Q: What does B3PW91 give for Li₂AgAsI₆ in R3̄, rhombohedral (at 6 GPa)?
A: The theoretical smallest direct gap is 3.046 eV.

Q: What does PET-MAD-S 1.6 (machine-learned potential) give for SiGe in P-6m2 (+0.75% biaxial strain in the (10-10) plane)?
A: The volume is 21.6 Å³ per atom.

As measured, unstrained C24H56BiI9N4 (P-1) has an optical gap of 1.58 eV (absorption onset).
Q: What does hybrid DFT (HSE06) give for C₂₄H₅₆BiI₉N₄ in P1̄, triclinic (+3% uniaxial strain along [010], other dimensions held)?
A: The theoretical band gap is 2.91 eV.

Q: What does hybrid DFT (HSE06) give for LaBiO₄ in C2/c, monoclinic?
A: The volume is 14.7 Å³ per atom.